Calculated properties

HSEsol run on Cu1 S2 Sc1 (space group P3m1) finished: theoretical bandgap = 1.86 eV [measured: band gap = 1.8 eV (optical absorption)]
r2SCAN run on GdZr2B6 (space group P6/mmm) finished: density = 6.82 g/cm³, crystal binding energy relative to isolated atoms = 6.73 eV/atom, D(EF) = 0.16 per eV per atom
PBE run on Na2 Te3 Zr1 (space group C2/m) finished: mean atomic volume = 30.6 Å3/atom
r²SCAN+U run on Mn1 Ni3 O5 (space group C2/m) finished: maximum local magnetic moment = 2.49 μ_B, magnetization = 0.00 T, ferromagnetic stabilization energy relative to the lowest competing magnetic order = -67 meV per magnetic atom